DFT results

crystal & symmetry & system & functional & remark & result & expt. \\
\hline
Cu₂₃Y₆ & Fm3̄m & H in an interstitial position & r2SCAN & in a cell of 29 atoms & single-atom hydrogen binding energy in the host 0.86 eV; lattice volume expansion due to a single hydrogen interstitial -2.2 Å^3 & - \\
B₃As₂P & Cmc2₁ & - & the RPA on formation and cohesion (on r2SCAN's orbitals) & - & ΔE_f^RPA -0.26 eV per atom; cohesive energy E_coh from ACFDT-RPA 4.55 eV per atom & - \\
SnIrCo₂Sc₁₂Si₂ & Immm & - & r2SCAN & - & ρ 4.67 g/cm³; ΔE vs. competing phases -7 meV atom⁻¹; cohesive energy 4.89 eV per atom & - \\
Sc₃AsTe & Pnma & - & r2SCAN & - & ρ 5.06 g/cm³; ΔE vs. competing phases 16 meV atom⁻¹; cohesive energy 4.67 eV per atom; D(E_F) 0.75 per eV per atom & - \\
TaHfLaSrO₇ & Imma & - & r2SCAN & - & E_form -3.60 eV per atom & - \\
MgCaTeSe & R3m & (123̄2) surface plane & r2SCAN+rVV10 & - & surface formation energy 0.61 J/m^2 & - \\
SrZn12 & Fm-3c & - & r2SCAN & - & ρ 6.83 g/cm³; ΔE vs. competing phases 1 meV atom⁻¹; cohesive energy 1.72 eV per atom; D(E_F) 0.28 per eV per atom & - \\
HgZn15Si16N32 & P1 & - & r2SCANh & - & computed E_gap 4.13 eV & - \\
NiMn₂Si & F4̄3m & - & r2SCAN & - & ρ 6.80 g/cm³; ΔE vs. competing phases 124 meV atom⁻¹; cohesive energy 4.24 eV per atom; D(E_F) 0.61 per eV per atom & - \\
GaMgYO₄ & Pnma & - & r2SCAN & - & atomic volume 10.6 Å³/atom & - \\
antiperovskite SnCa₃O & Pm3̄m & - & HSE06 & - & E_form -1.67 eV per atom & - \\
LaAlO3 & I4/mcm & - & r2SCAN & - & E_form -3.62 eV per atom & La2Al2O6 (R-3c): formation enthalpy = -3588 kJ/mol (298 K) \\
Ga₁₂Ba₃₂O & P1̄ & - & r2SCAN+rVV10 & - & net magnetization 0.05 μB per atom & - \\
TaZn₂N₃ & Cmc2₁ & - & HSE06 & - & computed E_gap 3.52 eV & TaZn2N3 (alloy, P63mc): band gap = 2.4 eV (film, UV-Vis absorption) \\
ReAl₇In₈Cu₁₆S₃₂ & P4̄ & - & HSE06 & - & E_form -0.74 eV per atom & - \\
PbTaZr₂C₂ & P6₃/mmc & - & r2SCAN & - & compression modulus 160 GPa & - \\
CuTmO₂ & P6₃/mmc & Ca-on-Tm substitution & the study of a defect (r2SCAN, against HSE06's band edges, with one trapped carrier's self-interaction removed) & - & defect formation energy E_f (E_F at midgap, most favorable chemical potentials) -0.74 eV & - \\
beta-yttrium fluoride & - & - & r2SCAN & - & compression modulus 123 GPa & - \\
pyrochlore lanthanum dititanate & Fd3̄m & ion: Cu, by: interstitial, directions: 1 & HSE06 (on a learned potential's structures, which DFT didn't relax again where its forces were small, with any size correction from that potential's own relaxations, and in HSE06's lattice) & - & lowest barrier to long-range interstitial Cu migration with the HSE06 hybrid functional 1.49 eV & - \\
Ga₂Y & I4₁/amd & - & r2SCAN & - & average energy of a set of vacancies 1.84 eV & - \\
AgGa11O12F12 & C2 & - & r2SCAN with spin-orbit coupling & - & r2SCAN spin splitting at the valence band maximum 11 meV; conduction-band-edge spin splitting calculated with r²SCAN 0.000 meV; linear spin-splitting coefficient at the conduction band minimum (r2SCAN) 0.01 eV Å; r2SCAN Rashba fraction of the CBM spin texture 0.00 %; valley splitting at the valence band maximum (r2SCAN) 0.000 meV & - \\
Ga₂La₂LiGe₂ & Cmcm & - & a learned potential, on a structure that the potential relaxed and DFT didn't & - & volume of the MLFF-optimized structure without DFT optimization 22.01 Å³/atom; MLIP formation energy (MLIP-relaxed structure, no DFT relaxation) -0.707 eV per atom; MLP-predicted formation energy with respect to competing phases for a structure relaxed by the MLP only, without DFT 66 meV atom⁻¹ & - \\
RbZnAlF6 & Pnma & - & HSE06 & - & computed minimum direct band gap 7.65 eV & - \\
antiperovskite PbSr₃O & Pm3̄m & - & r2SCAN & - & net magnetization 0.00 μB per atom & - \\